Calculated properties

With PET-OMAD-S (machine-learned potential), we obtain for cubic perovskite cesium lead fluoride ((001) biaxial strain, ε = +0.75%) a cell volume per atom of 22.6 Å³ per atom. In experiments on unstrained CsPbF3 (Pm-3m), the volume is 22.12 Å³/atom (diffraction).
Calculations on GeSiO4 (Imm2) (at 2.5 GPa) with GLLB-SC yield an electron band mass of 0.69 m_0.
With DFT-PBE, we obtain for Fe2Co3Pt (Cmmm, No. 65) a magnetization M of 1.86 μ_B/atom.
Calculations on hafnium silicate (P-42_1m, No. 113) (external pressure of 10 GPa) with DFT-PBEsol yield a cell volume per atom of 9.8 Å³ per atom. Experiment gives HfSiO4 (I41/amd) at ambient pressure a volume of 10.73 Å³/atom (diffraction).
Calculations on InGa4P2As3 (R3m, No. 160) with DFT-PBEsol yield a ρ of 4.982 g cm⁻³, a mean nearest-neighbor separation of 2.412 Å, a lattice constant a of 4.001 Å, a cell length c of 49.07 Å and an average of the 4 shortest interatomic distances from the As site of 2.466 Å.
With MACE-MPA-0 (machine-learned potential), we obtain for zinc-blende BP (F-43m) (+2.4% biaxial strain in the (110) plane, other dimensions held) a strain energy of 15.12 meV/atom and a mean biaxial stress (tension positive) of 8.318 GPa.
With optB88-vdW, we obtain for TiFe3Ge8 (C222) a DOS within ~0.4 eV of EF of 0.612 states/eV per atom, a spin polarization near the Fermi level of -15.33 % and a maximum site-projected spin moment of 1.289 μ_B.
With PBE+D4, we obtain for Ga2AsSb (P-4m2) (at 2 GPa) a cell volume per atom of 25.0 Å³ per atom.
With DFT-PBE, we obtain for MnCuZnAl (P4mm, No. 99) a cell volume per atom of 13.2 Å³ per atom.
With DFT-PBEsol, we obtain for Zr2TiSiO8 (Cmmm, No. 65) (ε_[100] = -2%, uniaxial) an electron band mass of 1.54 m_0.
With DFT-r2SCAN, we obtain for Sn2Pb3SSe4 (Cm, No. 8) (remark: doubtful: the gap is so narrow that the bands may be inverted) a hole eff. mass (directional harmonic avg.) of 0.119 m_0.
Calculations on RuNiAl2 (Cmmm, No. 65) (ε_[100] = +3%, uniaxial) with PET-MAD-S 1.6 (machine-learned potential) yield a cell volume per atom of 12.7 Å³ per atom.